Simulation summary

With HSE06, we obtain for thenardite-type cadmium orthosilicate a computed band gap E$_{g}$ of 3.22 eV.
Calculations on orthorhombic tin(II) chloride fluoride (SnClF) [Pnma] with HSE06 yield a computed band gap E$_{g}$ of 3.85 eV.
Calculations on rhombohedral silver niobate (AgNbO$_{3}$) [R3c] with HSE06 yield a computed band gap E$_{g}$ of 3.49 eV. When AgNbO3 (Pbcm) is measured, the optical gap is 2.8 eV (roughly, at an unstated temperature, by optical absorption, on a polycrystal).
Calculations on trigonal Cl$_{6}$GeK$_{2}$ [P-3m1] with HSE06 yield a computed band gap E$_{g}$ of 3.23 eV.
With HSE06, we obtain for monoclinic F$_{5}$Hg$_{3}$RhSe$_{2}$ [Cm] a computed band gap E$_{g}$ of 2.66 eV.
Calculations on trigonal BaLi$_{2}$O$_{8}$W$_{2}$ [P-3] with HSE06 yield a computed band gap E$_{g}$ of 6.76 eV.
Calculations on trigonal calcium iodide (CaI$_{2}$) [P-3m1] with HSE06+D3 yield a computed band gap E$_{g}$ of 4.36 eV. In experiments on it, the band gap is 6.0 eV.
With HSE06, we obtain for TlCuHgSe2 [Pnma] a computed band gap E$_{g}$ of 0.93 eV.
Calculations on K2ScReO6 [R-3m] with r²SCAN yield a computed band gap E$_{g}$ of 1.71 eV.
With HSE06, we obtain for cubic lead magnesium tungstate (Pb$_{2}$MgWO$_{6}$) [Fm-3m] a computed band gap E$_{g}$ of 3.57 eV.
Calculations on tetragonal FeLaO$_{4}$ [I4$_{1}$/amd] with r²SCAN+U yield a computed band gap E$_{g}$ of 0.46 eV.
With HSE06, we obtain for cubic BaIrP [P2$_{1}$3] a computed band gap E$_{g}$ of 0.00 eV.
Calculations on monoclinic AuCsI$_{4}$O$_{12}$ [C2] with DD-r²SCANH with spin-orbit coupling yield a computed band gap E$_{g}$ of 4.46 eV. In experiments on it, the band gap is 2.6 eV.
Calculations on RbS2 [C2] with r²SCAN+rVV10 yield a computed band gap E$_{g}$ of 2.22 eV.
With r²SCAN, we obtain for monoclinic Bi$_{3}$PbPt$_{2}$ [Pm] a computed band gap E$_{g}$ of 0.00 eV.
With r²SCAN+rVV10, we obtain for cubic Ge$_{3}$NiP$_{4}$ [P-43m] a computed band gap E$_{g}$ of 0.17 eV.
With G0W0 with spin-orbit coupling, we obtain for cubic Rb2TiF6 [Fm-3m] a computed band gap E$_{g}$ of 9.71 eV.
Calculations on Ga2Se3 [C2/m] with HSE06 yield a computed band gap E$_{g}$ of 0.18 eV. As measured, Ga2Se3 (phase not stated) has a band gap of 1.9 eV.
Calculations on orthorhombic ordered Rb$_{0.5}$Na$_{0.5}$ZnP [Pmma] with HSE06 yield a computed band gap E$_{g}$ of 1.36 eV.
Calculations on triclinic Fr$_{2}$O$_{3}$Po [P-1] with r²SCAN yield a computed band gap E$_{g}$ of 3.51 eV.
With HSE06, we obtain for cubic Cs$_{6}$OS$_{2}$ [Fm-3m] a computed band gap E$_{g}$ of 3.04 eV.
With HSE06, we obtain for TlSe-type InKS$_{2}$ [I4/mcm] a computed band gap E$_{g}$ of 3.27 eV.
Calculations on Li2Al3O4N [R-3m] with HSE06 yield a computed band gap E$_{g}$ of 6.23 eV.
With r²SCAN, we obtain for rock-salt potassium hydride a computed band gap E$_{g}$ of 3.88 eV.
With HSE06, we obtain for rhombohedral BIn$_{3}$O$_{6}$ [R3] a computed band gap E$_{g}$ of 2.53 eV.
Calculations on β-selenium dioxide with HSE06 yield a computed band gap E$_{g}$ of 5.20 eV.
Calculations on monoclinic H$_{2}$Rb$_{2}$SeTe [Pm] with DD-RSH-CAM with spin-orbit coupling yield a computed band gap E$_{g}$ of 4.15 eV.
Calculations on tetragonal Hg$_{2}$Pd [I4/mmm] with r²SCAN+rVV10 yield a computed band gap E$_{g}$ of 0.00 eV.
Calculations on InSeBr [C2/m] with r²SCAN+rVV10 yield a computed band gap E$_{g}$ of 1.82 eV.
With HSE06, we obtain for defect chalcopyrite zinc thiogallate [I-4] a computed band gap E$_{g}$ of 3.50 eV.
With r²SCAN, we obtain for AlN [F-43m] a computed band gap E$_{g}$ of 3.94 eV. Experimentally, it has a band gap of 5.34 eV (zinc blende, indirect).
With r²SCAN, we obtain for orthopyroxene magnesium metagermanate a computed band gap E$_{g}$ of 3.84 eV. In experiments on it, the optical gap is 5.68 eV (polycrystal, 295 K, diffuse reflectance).